Calculated properties

Compound  Space group  Functional  Cell volume per atom [Å³/atom]  lab value
ZrN  P63/mmc  RPBE  12.3  ZrN (Fm-3m): volume = 11.99 Å³/atom (diffraction)